r²SCAN gives Pd₅PbAs [P4/mmm, #123] (-2.4% biaxial strain in the (001) plane, other dimensions held) a mean nearest-neighbor separation of 2.560 Å, a minimum first-shell distance around As of 2.468 Å and a maximum distance from As to its first-shell neighbors of 2.468 Å.

r²SCAN gives Ta₃WC₃ [R3m, #160] a cell length a of 3.091 Å, a c-axis lattice parameter of 30.59 Å, a calculated density of 15.01 g/cc and a mean nearest-neighbor separation of 2.186 Å.

r2SCAN-L gives NpBr3 [P63/m] (+2.4% biaxial strain in the (0001) plane) a maximum spin magnetic moment on a single atom of 3.956 μB, a strain-induced change in total energy of 2.172 meV per atom and a ⟨σ∥⟩ (tension positive) of 0.651 GPa.

HSE06 predicts that Fe₄Pt₆CoNi [P4/mmm, #123] has a calculated electronic band gap of 0.0 eV.

LDA predicts that C₂Br₃N [P2₁/c, #14] (at 1.5 GPa) has a calculated minimum direct band gap of 2.669 eV.

HSE06+D3 gives Bi₃SbSe₂Te₄ [Pm, #6] (-1% biaxial strain in the (010) plane) a V/N of 32 A^3/atom.

SCAN predicts that CdZn₅Se₂Te₄ [P3m1, #156] (on the lattice of MgZn5Se2Te4) has a harmonic mean of the directional hole effective masses of 0.308 m_e.

PBEsol gives NiCu₆ [Fmmm, #69] an average DOS within approximately ±0.2 eV of the Fermi level of 0.425 states/eV per atom.

BEEF-vdW gives PdNi₃B₂ [Fmm2, #42] (+2% uniaxial strain along [100]) a V/N of 10 A^3/atom.

AM05 gives LiCoO₂ (lithium cobalt dioxide) [P6₃/mmc, #194] an elastic modulus C33 of 269.2 GPa, an elastic modulus C44 of 5.17 GPa and a Poisson's ratio νH in the Hill approximation of 0.377. When LiCoO2 (R-3m) is measured, the Poisson's ratio is 0.24 (pulse-echo ultrasound).

HSEsol predicts that TiIr₇ [Fm-3m, #225] has a calculated electronic band gap of 0.0 eV.

evGW@r2SCAN gives Ca₃V₂O₈ (tricalcium divanadate) [C2/m, #12] a calculated electronic band gap of 7.0 eV. In the lab, Ca3V2O8 (R3c) shows an optical gap of 3.5 eV (fundamental absorption boundary, optical absorption).

PBEsol gives wurtzite-derived zinc silicon nitride (+3% shear strain between [001] and [100]) a harmonic mean of the directional hole effective masses of 1.222 m_e, a strain-induced change in total energy of 2.735 meV per atom and a τ_shear of 2.837 GPa.

PET-MAD-S 1.6 (machine-learned potential) gives CdSb2 [I4122] a V/N of 32 A^3/atom.

PBEsol+U predicts that UHf₂O₆ [C2/m, #12] has a magnetization M of 0.2 μB/atom.

HSE06 gives FeC4O4 [Ibam] (-1% uniaxial strain along [100]) a calculated electronic band gap of 3.1 eV.

HSE06 predicts that IrNiFe2Ag3 [Cm] has a magnetization M of 1.2 μB/atom.

MVS predicts that Na₃Ba₃Sb₂Bi [P-62m, #189] has a calculated minimum direct band gap of 1.462 eV.

PBEsol predicts that ZnB₂SiO₆ [R-3, #148] has a V/N of 8 A^3/atom.

MN12-SX predicts that Cs₂AgCuBr₆ [I4/mmm, #139] (+2% biaxial strain in the (001) plane) has a calculated electronic band gap of 0.6 eV.

OFR2 predicts that V6RuPd [Pm-3] has a calculated electronic band gap of 0.0 eV.

OFR2 gives MoFe₂Pt₃ [P4/mmm, #123] (-2.4% biaxial strain in the (001) plane, other dimensions held) a magnetization M of 1.1 μB/atom.

PET-OMat-S (machine-learned potential) gives V₆CSe₂ [C2/m, #12] an incompressibility of 159 GPa.

HSE06 gives CaCu₂O₃ [Cmmm, #65] a formation energy of -1.3 eV/atom.